Calculated properties

Calculations on ZrSi2O6 (C2, no. 5) with PET-OMAD-S (machine-learned potential) yield an average volume per atom of 16 Å3/atom.
With PBEsol, we obtain for Sn (Imma, no. 74) an average volume per atom of 27 Å3/atom. Measurements on Sn (I41/amd) find a volume of 27.06 Å³/atom (298 K, diffraction).
Calculations on Li2CdSiS4 (I-4, no. 82) with r2SCAN yield an average volume per atom of 21 Å3/atom.
With PET-OMat-S (machine-learned potential), we obtain for CrNbO4 (Cmmm) an average volume per atom of 11 Å3/atom.